PBE predicts that HfMoN₂ in P6̄m2 has an a of 3.005 Å, a c lattice constant of 5.561 Å, a D_calc of 11.55 g/cm³, a mean NN distance of 2.203 Å and an average distance d_avg from Mo to the 6 nearest atoms of 2.182 Å.
r2SCAN gives rock-salt MgSe an a of 5.464 Å, a D_calc of 4.206 g/cm³, a mean NN distance of 2.732 Å and an average distance d_avg from Se to the 6 nearest atoms of 2.732 Å. As measured, MgSe (Fm-3m) has a = 5.45 Å (rock-salt, 298 K) and a density of 4.21 g/cm³ (rock salt).
PBE+D3(BJ) predicts that a 2D slab of SiSSe has an a of 3.374 Å, a mean NN distance of 2.373 Å and a vertical height h between the lowest and highest atoms of 2.761 Å.
PBE+D3(BJ) predicts that a 2D slab of HfTe₂ (two layers, parallel, Te over a deeper Te) has an a of 3.889 Å, a mean NN distance of 2.874 Å, a vertical height h between the lowest and highest atoms of 10.21 Å and an interlayer separation d (center to center) of 6.617 Å.
PBE+D3(BJ) gives a 2D slab of SnSeTe an a of 3.937 Å, a mean NN distance of 2.818 Å and a vertical height h between the lowest and highest atoms of 3.421 Å.
rev-vdW-DF2 predicts that a sheet of SrPbPI (two layers, turned 180°, Pb over Sr) has an a of 4.300 Å, a mean NN distance of 2.998 Å, a vertical height h between the lowest and highest atoms of 13.69 Å and an interlayer separation d (center to center) of 8.429 Å.
r2SCAN predicts that AgCu₃Ni₂Sn₂ in Pmm2 has an a of 4.011 Å, a length of lattice vector b of 4.025 Å, a c lattice constant of 7.084 Å, a D_calc of 9.487 g/cm³, a mean NN distance of 2.634 Å and an average distance d_avg from Sn to the 12 nearest atoms of 2.733 Å.
PBE predicts that Nb₃Au in Pm3̄n has an a of 5.237 Å, a D_calc of 11.00 g/cm³, a mean NN distance of 2.696 Å and an average distance d_avg from Au to the 12 nearest atoms of 2.928 Å. As measured, Nb3Au (Pm-3n) has a = 5.21 Å (A15).
PBE+D3(BJ) gives a 2D slab of HfS₂ (two layers, turned 180°, S over Hf) an a of 3.606 Å, a mean NN distance of 2.539 Å, a vertical height h between the lowest and highest atoms of 8.768 Å and an interlayer separation d (center to center) of 5.860 Å.
PBE+D3(BJ) predicts that a 2D slab of MnBi₂Te₄ (two layers, turned 180°, Te over Bi) has an a of 4.261 Å, a mean NN distance of 2.969 Å, a vertical height h between the lowest and highest atoms of 24.53 Å and an interlayer separation d (center to center) of 13.68 Å.
PBEsol predicts that ScInN2 in I41/amd has an a of 4.584 Å, a c lattice constant of 9.079 Å, a D_calc of 6.538 g/cm³, a mean NN distance of 2.231 Å and an average distance d_avg from In to the 6 nearest atoms of 2.305 Å.
rev-vdW-DF2 predicts that a 2D slab of CrPI (two layers, parallel, P over Cr) has an a of 3.546 Å, a mean NN distance of 2.502 Å, a vertical height h between the lowest and highest atoms of 9.093 Å and an interlayer separation d (center to center) of 6.011 Å.
PBE+D3(BJ) gives a 2D slab of WSSe (two layers, parallel, S over W) an a of 3.218 Å, a mean NN distance of 2.454 Å, a vertical height h between the lowest and highest atoms of 9.474 Å and an interlayer separation d (center to center) of 6.212 Å.
rev-vdW-DF2 predicts that a 2D slab of WSe₂ (two layers, turned 180°, Se over a hollow) has an a of 3.303 Å, a mean NN distance of 2.545 Å, a vertical height h between the lowest and highest atoms of 10.03 Å and an interlayer separation d (center to center) of 6.662 Å.
PBEsol predicts that Cu₂ZnSnS₄ in I4̄ has an a of 5.376 Å, a c lattice constant of 10.76 Å, a D_calc of 4.692 g/cm³, a mean NN distance of 2.302 Å and an average distance d_avg from S to the 4 nearest atoms of 2.331 Å. In the lab, it shows a = 5.427, c = 10.84 Å (kesterite) and a density of 4.56 g/cm³ (kesterite).
PBE+D3(BJ) predicts that a 2D slab of PtNiSe₂ has an a of 3.635 Å, a mean NN distance of 2.371 Å and a vertical height h between the lowest and highest atoms of 3.692 Å.
PBEsol predicts that CoNiSi₄ in R3̄m has an a of 3.769 Å, a c lattice constant of 18.51 Å, a D_calc of 5.031 g/cm³, a mean NN distance of 2.291 Å and an average distance d_avg from Si to the 4 nearest atoms of 2.310 Å.
PBE+D3(BJ) predicts that a 2D slab of InGaSe₂ has an a of 3.889 Å, a mean NN distance of 2.572 Å and a vertical height h between the lowest and highest atoms of 5.129 Å.
PBE+D3(BJ) gives a 2D slab of Sb₂Se₂Te (two layers, parallel, Se over Te) an a of 4.079 Å, a mean NN distance of 2.905 Å, a vertical height h between the lowest and highest atoms of 17.58 Å and an interlayer separation d (center to center) of 10.59 Å.
PBEsol predicts that Li₂HfTa in Pmm2 has an a of 2.813 Å, a length of lattice vector b of 5.332 Å, a c lattice constant of 4.901 Å, a D_calc of 8.431 g/cm³, a mean NN distance of 2.779 Å and an average distance d_avg from Ta to the 12 nearest atoms of 2.965 Å.
r2SCAN gives LaGe₂ in P6/mmm an a of 4.411 Å, a c lattice constant of 4.301 Å, a D_calc of 6.511 g/cm³, a mean NN distance of 2.809 Å and an average distance d_avg from La to the 12 nearest atoms of 3.333 Å. In the lab, LaGe2 (α-ThSi2 type, I41/amd) shows a density of 7.059 g/cm³ (pycnometric).
PBE gives BaMg2Bi2 in P-3m1 an a of 4.922 Å, a c lattice constant of 8.340 Å, a D_calc of 5.732 g/cm³, a mean NN distance of 3.105 Å and an average distance d_avg from Ba to the 6 nearest atoms of 3.598 Å. When BaMg2Bi2 (P-3m1) is measured, a = 4.86, c = 8.22 Å (diffraction) and the density is 5.95 g/cm³ (Al2CaSi2 type, X-ray density).
PBE+D3(BJ) gives a 2D slab of HfSTe (two layers, turned 180°, Te over S) an a of 3.750 Å, a mean NN distance of 2.653 Å, a vertical height h between the lowest and highest atoms of 10.09 Å and an interlayer separation d (center to center) of 6.860 Å.
PBE gives Al₂NP in P3m1 an a of 3.486 Å, a c lattice constant of 5.797 Å, a D_calc of 2.694 g/cm³, a mean NN distance of 2.037 Å and an avg. NN distance (Al) of 1.989 Å.
PBE gives Ni₇Sn₄ in P6̄m2 an a of 4.260 Å, a c lattice constant of 10.42 Å, a D_calc of 8.979 g/cm³, a mean NN distance of 2.520 Å and an average distance d_avg from Sn to the 8 nearest atoms of 2.660 Å.
PBE gives GaAl₂PAs₂ in Imm2 an a of 4.003 Å, a length of lattice vector b of 12.00 Å, a c lattice constant of 5.657 Å, a D_calc of 3.721 g/cm³, a mean NN distance of 2.418 Å and an average distance d_avg from Ga to the 4 nearest atoms of 2.451 Å.
rev-vdW-DF2 gives a 2D slab of Ge₂SbBiSe₅ (two layers, parallel, Se over Sb) an a of 4.045 Å, a mean NN distance of 2.824 Å, a vertical height h between the lowest and highest atoms of 29.99 Å and an interlayer separation d (center to center) of 16.47 Å.
PBE+D3(BJ) predicts that a 2D slab of MoSe₂ (two layers, turned 180°, Se over a hollow) has an a of 3.281 Å, a mean NN distance of 2.527 Å, a vertical height h between the lowest and highest atoms of 9.783 Å and an interlayer separation d (center to center) of 6.434 Å.
PBE predicts that ScTaO₄ in Cmmm has an a of 6.720 Å, a length of lattice vector b of 6.940 Å, a c lattice constant of 3.137 Å, a D_calc of 6.580 g/cm³, a mean NN distance of 2.013 Å and an average distance d_avg from Ta to the 6 nearest atoms of 2.013 Å.
PBE+D3(BJ) gives a 2D slab of NbSe₂ (two layers, parallel, Se over Se) an a of 3.424 Å, a mean NN distance of 2.593 Å, a vertical height h between the lowest and highest atoms of 10.11 Å and an interlayer separation d (center to center) of 6.737 Å.
PBEsol predicts that SnGeSe2 in Cmc21 has an a of 5.776 Å, a length of lattice vector b of 5.804 Å, a c lattice constant of 11.70 Å, a D_calc of 5.913 g/cm³, a mean NN distance of 2.691 Å and an average distance d_avg from Se to the 6 nearest atoms of 2.912 Å.
PBE gives Si-I an a of 5.468 Å, a D_calc of 2.282 g/cm³, a mean NN distance of 2.368 Å and an average distance d_avg from Si to the 4 nearest atoms of 2.368 Å. As measured, it has a = 5.43 Å (298 K) and a density of 2.33 g/cm³ (diamond type).